r2SCAN meta-GGA run on TiMnO3-II, +3% biaxial strain in (0001), no Poisson relaxation finished: largest atomic spin magnetic moment = 4.489 μB, strain-induced change in total energy = 24.50 meV per atom, mean in-plane stress σ_∥ (positive = tensile) = 11.72 GPa [observed: unstrained TiMnO3 (R3c): ordered moment = 3.9 μB (for Mn, 2 K, neutron diffraction)]
GGA-PBE run on FeNaO2 in C2/m finished: largest atomic spin magnetic moment = 3.799 μB [observed: FeNaO2 (β, Pna21): ordered moment = 4.2 μB (for Fe, 290 K)]
PBE+U run on Na3Ni3MnO8 in R-3m finished: largest atomic spin magnetic moment = 3.120 μB
HSE06 hybrid DFT run on MgMnTe2 in P-4m2 (remark: not the ground state) finished: largest atomic spin magnetic moment = 4.478 μB
GGA-PBEsol run on Rb3CrBr6 in I4/mmm finished: largest atomic spin magnetic moment = 2.883 μB
r2SCAN meta-GGA run on V2CaF8 in I4/mmm finished: largest atomic spin magnetic moment = 1.900 μB
WC run on MnCs2Te2 in Ibam finished: largest atomic spin magnetic moment = 4.128 μB
GGA-PBE run on MnS in I-4m2, -2.25% biaxial strain in the (001) plane finished: largest atomic spin magnetic moment = 3.988 μB, strain-induced change in total energy = 3.960 meV per atom, mean in-plane stress σ_∥ (positive = tensile) = -1.332 GPa [observed: unstrained MnS (α, Fm-3m): ordered moment = 5 μB (for Mn, low temperature, neutron diffraction)]